When NaO3Ta in R3c, no. 161 is calculated with MACE-MPA-0 (machine-learned potential), the mean atomic volume is 12.3 Å3/atom. In experiments on NaO3Ta (Pnma), the volume is 11.74 Å³/atom (diffraction).
We ran PBEsol on ordered CoNiAl0.5In1.5 in I4mm, no. 107 and found that its mean atomic volume is 14.0 Å3/atom.